Computed values

At the G0W0@PBE level, KIn(TeO3)2 (space group Pnma) (on the r2SCAN structure) shows a calculated least direct gap of 4.79 eV.

According to PBE+D3, CeRhAs (space group Pnma) has a net magnetic moment of 0.0 μB/atom.

At the r2SCAN+D3 level, bcc Fe (space group Im-3m) shows a net magnetic moment of 2.6 μB/atom. As measured, it has a saturation moment per atom of 2.2 μB (bcc).

According to r2SCAN meta-GGA, lacunar spinel AlV4S8 (space group F-43m) has a formation energy of -1.2 eV/atom.